DFT results

Within r²SCAN, FeMn₂V₈ [C2/m, no. 12] is found to have a formation energy of 0.0 eV/atom.
Within the RPA on formation and cohesion (on r2SCAN's orbitals), CaAsP₂ [P1̄, no. 2] (remark: from grey As) is found to have a formation energy by the RPA of -0.67 eV per atom.
an IrSr₃N₃(101̄0) slab [P6₃/m, no. 176] was studied in r²SCAN, where its work function equals 2.5 eV.
Measurements on HgSrO2 (P3221) find a volume of 20.14 Å³/atom (diffraction). Within r²SCAN, HgSrO₂ [R3̄m, no. 166] is found to have a volume of 20 Å³/atom.
chalcopyrite BeGeAs₂ was studied in HSEsol, where its net magnetic moment equals 0.0 μB/atom.
MnMg₄B₁₀ [P6/mmm, no. 191] was studied in r²SCAN, where its formation energy equals -0.2 eV/atom.
Within r²SCAN, Ru₁₉Zr₅P₁₂ [P6̄2m, no. 189] (no spin) is found to have a volume of 14 Å³/atom.
Within r2SCAN+rVV10, an InZnAsSe(112̄0) slab [R3m, no. 160] is found to have a surface energy of 0.6 J/m2.
Experiment gives Sb2Se3 (phase not stated) a smallest direct gap of 1.17 eV (polycrystal, stoichiometric). Within HSE, rhombohedral antimony triselenide is found to have a calculated least direct gap of 0.32 eV.
Within r²SCAN, FeTaGe [Pnma, no. 62] is found to have a net magnetic moment of 0.0 μB/atom.
Within PBEsol+U+V, Ti₆Ba₂O₁₃ [C2/m, no. 12] (element: Ti) is found to have a mean U by linear response of 5.93 eV, a mean V to the ligands by linear response of 1.24 eV and a d share of the valence-band top by PBEsol+U+V of 72 %.
Within HSE, SiAs₄Se₈ [P4̄, no. 81] is found to have a calculated band gap of 1.8 eV.
Within PBEsol+DMFT at 600 K with a fixed double counting, Nb3Fe8Al [P3m1] (double counting: fixed, bands: pbesol, kelvin: 600) is found to have a magnetic ions' share of the states at the poorer edge of the gap by DMFT, taken as 0 if there is no gap or a wide band sets it of 0.00 % and a mean lasting moment of the Fe atoms by DMFT of 1.12 μB.
The (001) surface of Sr4Hf3O10 [I4/mmm] was studied in r²SCAN, where its surface energy equals 0.9 J/m2.
Within r2SCAN+rVV10, NaPrTe2 [R-3m] (remark: 4f moments left out) is found to have a net magnetic moment of 0.0 μB/atom.
When Ni5Ce (P6/mmm) is measured, the volume is 13.62 Å³/atom (diffraction). Ni₅Ce [P6/mmm, no. 191] was studied in r²SCAN, where its volume equals 13 Å³/atom.
Within r²SCAN, the (11-21) surface of Hf2Ta2Al3 [P6/mmm] is found to have a work function of 4.2 eV.
Within r²SCAN, TiGeSi [Cmcm] is found to have a volume of 15 Å³/atom.
Within r2SCANh, Bi₃SbO₇ [P1̄, no. 2] is found to have a formation energy of -1.4 eV/atom.
Fe₂MnB₄ [Immm, no. 71] (no spin) was studied in r2SCAN+rVV10, where its shear modulus equals 136 GPa and its Young's modulus equals 356 GPa.
HgGd₂O₄ [C2/m, no. 12] was studied in HSE (remark: the magnetic order is undecided), where its net magnetic moment equals 0.0 μB/atom.
Within an optimally tuned hybrid with spin-orbit coupling, SbAsSe₃ [Pnma, no. 62] is found to have a calculated band gap of 0.8 eV.
Within r2SCAN+rVV10, a 1T-vanadium disulfide(0001) slab [P3̄m1, no. 164] is found to have a surface energy of 0.2 J/m2.
Within HSE, MgCd3Te4 [Amm2] is found to have a net magnetic moment of 0.0 μB/atom.
PbZrO4 [P2/c] was studied in GGA-PBEsol, where its shear modulus equals 56 GPa and its Young's modulus equals 149 GPa.
Bi2GeS4 [R-3m] was studied in rev-vdW-DF2, where its net magnetic moment equals 0.0 μB/atom.
olivine lithium manganese arsenate was studied in r2SCAN+U, where its density equals 4.10 g/cm³ and its energy above competing phases equals -5 meV/atom.
Within r²SCAN, a Co₃Y(010) slab [Cmcm, no. 63] is found to have a work function of 3.2 eV.
Within G0W0 from r2SCAN, CaGeO3 wollastonite [P-1] is found to have a calculated excess of the least direct gap over the band gap by G0W0, before the exciton of 0.14 eV.
As measured, TlHf2C (P63/mmc) has a density of 13.65 g/cm³ (M2AX (211 MAX phase), theoretical density from lattice parameters). Within r²SCAN, TlHf₂C MAX phase is found to have a density of 13.41 g/cm³, an energy above competing phases of -41 meV/atom, a cohesive energy of 6.33 eV/atom and a states at Fermi level of 0.23 per eV per atom.
Sn₃BaS₄ [Pm, no. 6] was studied in G0W0 from r2SCAN, before the exciton, where its calculated band gap by G0W0, before the exciton equals 1.51 eV.
Within r2SCAN+U, FeMnYO₅ [Pbam, no. 55] is found to have a net magnetic moment of 0.2 μB/atom.